Computed values

Within EAM (force field), L10 NiFe (P4/mmm) (started as Cmmm) is found to have a volume of 10.3 Å³/atom. In experiments on it, the volume is 11.49 Å³/atom (diffraction).
Within DFT (PBEsol), NbMnSi (P-62m) is found to have a volume of 13.4 Å³/atom. In the lab, it shows a volume of 14.07 Å³/atom (diffraction).